YNiP2 in I-4m2, (100) surface, 3.8 Å film / PBEsol / E_vac − E_F: 4.0 eV
RhPd5 in Cmmm, (010) surface plane, 5.8 Å film / HSE06 / E_vac − E_F: 4.9 eV
Rh5CoAl4, (110)-oriented film, about 8 Å thick, with Ga for the outermost Al / HSE06 / E_vac − E_F: 4.6 eV
Ca2Pt2Sn in Immm, (100) surface plane, 4.4 Å film / N12 / E_vac − E_F: 2.9 eV
Mg2Pd3Sb, (11-20)-oriented film, about 9 Å thick (on the ordered crystal's own axes), with Cd for the outermost Mg / r2SCAN / E_vac − E_F: 4.4 eV
ThNiAl in P-62m, (10-10) surface plane, 6.0 Å film / MGGAC / E_vac − E_F: 2.8 eV
3C-SrIrO3, (001) surface plane, 5.5 Å film / LDA (remark: doubtful) / E_vac − E_F: 4.3 eV [experimental value: SrIrO3 (orthorhombic perovskite, Pnma): work function = 5.3 eV (film, XPS secondary electron cut-off)]
CrAl in Imma, (110) surface plane, 8.6 Å film / r2SCAN (remark: doubtful) / E_vac − E_F: 4.3 eV
La3Co in Pnma, (001) surface, 13.0 Å film / r2SCAN+rVV10 / E_vac − E_F: 2.7 eV
AuCu2Zn, (100)-oriented film, about 8 Å thick / PBEsol / E_vac − E_F: 4.7 eV
CoPd in P-3m1, (10-10) surface, 4.6 Å film / PBEsol (remark: doubtful: the cells may differ in a second way, such as a distortion that only some of them made, so their differences needn't come from the stated change) / E_vac − E_F: 5.1 eV
CaZn3Ge2 in C2/m, (100) surface plane, 21.5 Å film / r2SCAN+rVV10 / E_vac − E_F: 4.2 eV
TaAuAl in P4/nmm, (001) surface plane, 8.7 Å film / r2SCAN (remark: doubtful) / E_vac − E_F: 4.5 eV
CaIrO3 (calcium iridate), (001)-oriented film, about 10 Å thick / r2SCAN / E_vac − E_F: 4.7 eV
YRh2Zn4 in P42/mnm, (100) surface, 11.0 Å film / r2SCAN+SOC / E_vac − E_F: 4.1 eV
FeCo4Ni4 in I4/mmm, (001) surface plane, 6.9 Å film / r2SCAN / E_vac − E_F: 4.6 eV
VRu4Ge3 in I4/mmm, (100) surface, 6.3 Å film / PBEsol / E_vac − E_F: 4.8 eV
Sr2As in I4/mmm, (100) surface, 4.8 Å film / BEEF-vdW / E_vac − E_F: 2.5 eV
orthorhombic platinum silicide in Pnma, (110) surface plane, 9.1 Å film / WC / E_vac − E_F: 4.7 eV [experimental value: PtSi (Pnma): work function = 4.97 eV]
ordered Ba0.5Sr0.5, (10-10)-oriented film, about 11 Å thick, with Eu for the outermost Ba / rMS-RPBEl / E_vac − E_F: 2.6 eV
VMoN2 in P-6m2, (11-20) surface, 8.4 Å film / EV93 / E_vac − E_F: 3.8 eV
Sc2GaTe in Cmcm, (110) surface plane, 8.0 Å film / r2SCAN / E_vac − E_F: 3.1 eV
Pd3Cu, (0001)-oriented film, about 9 Å thick / SOGGA / E_vac − E_F: 5.1 eV
Hf2CN in P4/nmm, (100) surface plane, 4.8 Å film / HSE03+SOC / E_vac − E_F: 3.4 eV
HfZrCN in P3m1, (11-20) surface plane, 8.0 Å film / r2SCAN / E_vac − E_F: 3.5 eV
MgSc3In2 in P4/mmm, (110) surface, 10.0 Å film / SCAN+rVV10 / E_vac − E_F: 4.2 eV
La2In in Pnma, (010) surface plane, 8.3 Å film / r2SCAN / E_vac − E_F: 3.2 eV
LaYAsSb in R3m, (11-20) surface plane, 8.6 Å film / PBEsol / E_vac − E_F: 3.7 eV
Cs2AgCl in Cmcm, (001) surface plane, 19.5 Å film / PBEsol / E_vac − E_F: 2.0 eV
B3N2P in I-4m2, (100) surface, 4.2 Å film / PBEsol (remark: doubtful) / E_vac − E_F: 5.2 eV
YZn2Ga, (10-10) film, about 7 Å thick (on the ordered crystal's own axes) / SG4 / E_vac − E_F: 3.0 eV
CaMgLa2 in P4/mmm, (110) surface plane, 8.5 Å film / MVS / E_vac − E_F: 2.9 eV